## Mg3ZnO4 in Pmm2
LC-ωPBE results
calculated E$_g$: 8.78 eV

## Mg2Hg4SeS5 in Cm
evGW0@r²SCAN results
calculated E$_g$: 1.61 eV

## α-tungsten(VI) oxide in P4/nmm, sheared by +1.5% between the [001] and [110] axes
AM05 results
calculated E$_g$: 0.55 eV
expt.: unstrained WO3 (phase not stated): band gap 2.8 eV (orthorhombic)

## LiCaYF6 in P3
HSE results
calculated E$_g$: 10.32 eV

## gold gallium telluride AuGa$_5$Te$_8$ in P$\bar{4}$2m
ωB97X results
calculated E$_g$: 4.97 eV

## Sn$_6$Si$_3$Ge in R3m
optB86b-vdW results
calculated E$_g$: 0.00 eV

## LaAuSn intermetallic in P6$_3$mc
HSE results
calculated E$_g$: 0.00 eV

## hexagonal gadolinia, -3.6% (10$\bar{1}$0) biaxial strain, out-of-plane dimension fixed
HSE results
remark: doubtful: the k-points may have missed a band edge, or a crossing of bands
calculated E$_g$: 5.56 eV
expt.: unstrained Gd2O3 (bixbyite, Ia-3): band gap 5.3 eV

## MgZnO2 in P-3m1, at 20 GPa
PBE0 results
calculated E$_g$: 5.03 eV
expt.: MgZnO2 (alloy, P63mc): band gap 4.5 eV (film)

## NiGaAl intermetallic in F$\bar{4}$3m, lattice parameters set to CuGaAl values
r²SCAN+rVV10 results
calculated E$_g$: 0.00 eV

## Hf2NiAl3 in R-3m
HSE results
calculated E$_g$: 0.00 eV

## Al$_2$In$_2$PAsSb$_2$ in Cm, -1.5% [100] uniaxial strain
r²SCAN+SOC results
remark: doubtful: the gap is so narrow that the bands may be crossed or inverted
calculated E$_g$: 0.06 eV

## Ta$_4$GeSi$_7$ in Pmm2
HSE results
calculated E$_g$: 0.00 eV

## LaMgNi$_2$Ga$_2$ intermetallic in C2/m
HSE12s results
calculated E$_g$: 0.00 eV

## indium(III) oxide in R$\bar{3}$, sheared by +0.75% between the [11$\bar{2}$0] and [1$\bar{1}$00] axes
evGW0@PBEsol results
calculated E$_g$: 2.47 eV
expt.: unstrained In2O3 (Ia-3): band gap 2.8 eV (indirect)

## Al2CS in I-42d
GGA-PBEsol results
calculated E$_g$: 1.54 eV